DFT results

Within PBEsol, InAlO3 (R3m, #160) (under biaxial strain of -2.4% in the (0001) plane) (remark: doubtful) is found to have a hole effective mass (harmonic mean over directions) of 1.375 mₑ.
Within PBE, hexagonal close-packed Lu (P = 0.5 GPa) is found to have a cell volume per atom of 28.8 Å³ per atom. In experiments on Lu (P63/mmc) at ambient pressure, the volume is 29.69 Å³/atom (diffraction).
CdCuP (P6_3/mmc, #194) was studied in PBEsol (remark: without LO-TO splitting), where its highest Γ-point phonon frequency equals 306 1/cm.
GaAl2P2Sb (P3m1, #156) (+3% [0001] uniaxial strain) was studied in LDA (remark: doubtful: so small a gap may close between the k-points), where its theoretical band gap equals 0.02 eV.
Within PBE+D3, InGaN2 (R3m) (remark: doubtful: the gap is so narrow that the bands may be crossed or inverted) is found to have a theoretical minimum direct band gap of 0.138 eV. Experiment gives In0.5Ga0.5N (alloy, wurtzite, P63mc) a band gap of 1.75 eV (film, 295 K, optical absorption).
brucite MgH2O2 (P-3m1, #164) was studied in PBE+D3(BJ), where its cell volume per atom equals 7.9 Å³ per atom. As measured, MgH2O2 (P-3m1) has a volume of 8.20 Å³/atom (diffraction).
Within PBE+D3(BJ), SiSn (P-6m2, #187) (under biaxial strain of -1.6% in the (0001) plane) is found to have a cell volume per atom of 26.6 Å³ per atom.
W7Nb (Pm-3) was studied in PBEsol, where its cell volume per atom equals 16.2 Å³ per atom.